DFT results

HSE06 run on magnesium chromite (space group Cmcm) (remark: not the ground state) finished: calculated widest gap near the Fermi level = 3.297 eV, calculated gap between filled and empty levels = 3.297 eV, largest spin moment on one atom = 2.582 μB; vs lab value: MgCr2O4 (Fd-3m): optical gap 1.95 eV (nanostructure, diffuse reflectance); MgCr2O4 (phase not stated): ordered moment 2.63 μB (for Cr, 4.2 K)
HISS run on alpha-molybdenum(VI) oxide, Fe substituting for Mo, x_Fe = 6.25% (remark: doubtful: the cells may differ in a second way, such as a distortion that only some of them made, so their differences needn't come from the stated change) finished: calculated widest gap near the Fermi level = 3.035 eV, calculated gap between filled and empty levels = 3.035 eV, net spin moment of the cell = 4 μB, largest spin moment on one atom = 3.772 μB; vs lab value: undoped MoO3 (Pnma): band gap 2.8 eV (powder, diffuse reflectance)